compound	space group	system	observed	method	result
LiP	P21/c	-	a = 5.582, b = 4.94, c = 10.255 Å (on the paper's own axes), density = 2.022 g/cm³ (LiAs type, single crystal, X-ray density, X-ray diffraction)	r²SCAN	lattice parameter a 5.599 Å; lattice constant b 4.948 Å; unit-cell parameter c 10.24 Å; density ρ 2.010 g/cc; mean nearest-neighbour distance 2.389 Å; lattice angle β of the conventional cell 118.0 deg
MoN	P3m1	Zn substituting for Mo, 1 in 18	-	r²SCAN	lattice parameter a 2.862 Å; unit-cell parameter c 2.839 Å; ⟨d_NN⟩ (dopant site, 6-fold coordination) 2.236 Å; change in average atomic volume -0.067 %
ferroelectric LiTaO3	-	rhodium substitutional on lithium (Rh_Li), substitution level 1/8	-	PBEsol	lattice parameter a 5.142 Å; unit-cell parameter c 13.90 Å; ⟨d_NN⟩ (dopant site, 6-fold coordination) 2.255 Å; change in average atomic volume 1.084 %
two-layer pseudowollastonite (CaSiO3)	C2/c	Hf substituting for Ca (site 2 of 2), 1 in 6	-	HSE06	lattice parameter a 11.71 Å; lattice constant b 6.660 Å; unit-cell parameter c 10.74 Å; ⟨d_NN⟩ (dopant site, 8-fold coordination) 2.477 Å; change in average atomic volume -1.827 %